DFT results

Crystal, Symmetry, Case, Functional, Remark, Result, expt.
Ba2MnTiO5, "Ima2, no. 46", -, r2SCAN+U, -, magnetic moment 0.00 μB/atom, -
Mg2GaAsN4, "Pmn21, no. 31", -, Boltzmann equation in r2SCAN, -, "share of the lattice thermal conductivity that is tunnelling between modes at 300 K by the Boltzmann equation in r2SCAN 0.38 %; ratio of the lattice thermal conductivity in r2SCAN at 300 K in the best direction to that in the worst 1.46; lattice thermal conductivity in r2SCAN at 300 K in the worst direction 45.6 W/(m K); mean width of the phonons, as a share of their frequency, in r2SCAN at 300 K 0.5 %; mean lattice thermal conductivity at 300 K by the Boltzmann equation in r2SCAN 59.11 W/(m K)", -
Nb7Rh, "R-3m, no. 166", -, r2SCAN meta-GGA, -, magnetic moment 0.00 μB/atom, -
AgIn3P2Te2, P-4m2, -, HSE06 hybrid DFT, -, magnetic moment 0.00 μB/atom, -
TaAu4, "I4/m, no. 87", -, "r2SCAN, from the optical spectrum", -, plasma energy of the free electrons 4.18 eV, -
NaNiIO6, P312, -, r2SCAN+U+rVV10, -, magnetic moment 0.00 μB/atom, -
langasite-type Ba3Ga3TaSi2O14, -, -, r2SCAN meta-GGA, -, lattice thermal conductivity in its best direction at 300 K by the Boltzmann equation in r2SCAN 3.70 W/(m K), -
Re2Tc, "R-3m, no. 166", -, r2SCAN meta-GGA, -, volume 14.6 Å³/atom, -
Sc2MnCo3, R-3m, -, revTPSS, -, magnetic moment 0.59 μB/atom, -
ZnInGaSe4, "I-4, no. 82", "gap: own, wavelength: 589, thickness: 500", r2SCAN with independent particles and r2SCANh's gap, -, spread of the onset of absorption between polarisations 0.08 eV; absorption coefficient at 589 nm 0.00 per μm; limiting solar efficiency of a film 500 nm thick 14.6 %; electronic permittivity by independent particles 6.41, -
SrPd2Zn2, "I4/mmm, no. 139", -, r2SCAN meta-GGA, -, bulk modulus 80 GPa, -
BaCu3Sn4O12, "Im-3, no. 204", -, r2SCAN+U, -, density 7.11 g/cm³; energy above competing phases 38 meV/atom, -
YCu4Be, "P-6m2, no. 187", -, r2SCAN meta-GGA, -, density 6.95 g/cm³; energy above competing phases 34 meV/atom; cohesive energy 4.08 eV/atom; states at Fermi level 0.57 per eV per atom, -
Mn5SiB2, "I4/mcm, no. 140", -, r2SCAN meta-GGA, -, formation energy -0.35 eV/atom, -
ScHf3N4, "Pm-3m, no. 221", -, r2SCAN meta-GGA, -, bulk modulus 268 GPa, -
(311) Ni2TiSi surface, "Fm-3m, no. 225", no spin, r2SCAN meta-GGA, -, surface energy 2.02 J/m2, -
Bi3AsTe6, "R3m, no. 160", -, G₀W₀@r2SCAN, -, "theoretical excess of the least direct gap over the band gap by G0W0, before the exciton 0.00 eV", -
Tl2BaSnTe4, "I-42m, no. 121", -, HSE06 hybrid DFT, -, theoretical band gap 1.05 eV, -
La3MgN, "Pm-3m, no. 221", -, r2SCAN meta-GGA, -, density 5.44 g/cm³; energy above competing phases -33 meV/atom; cohesive energy 4.37 eV/atom; states at Fermi level 0.86 per eV per atom, -
Na2Mn3O7, "P-1, no. 2", -, Boltzmann equation in r2SCAN+U, without scattering by spins, mean lattice thermal conductivity at 300 K by the Boltzmann equation in r2SCAN+U 7.90 W/(m K); mean lattice thermal conductivity in r2SCAN+U at 300 K in grains of 20 nm 3.01 W/(m K), -
BaLaGaO4, "P212121, no. 19", -, HSE06 hybrid DFT, -, volume 15.3 Å³/atom, volume 15.42 Å³/atom (diffraction)
pyrite-type MgTe2, Pa-3, -, r2SCAN+rVV10, -, density 5.31 g/cm³; energy above competing phases -30 meV/atom; cohesive energy 2.99 eV/atom, -
Cu2ZnGeTe2S2, "Pmn21, no. 31", -, strained cells' stresses (r2SCAN), -, "longitudinal modulus, as AMSET was given it 102 GPa", -
foordite SnNb2O6, -, -, r2SCAN meta-GGA, -, volume 13.0 Å³/atom, volume 12.87 Å³/atom (diffraction)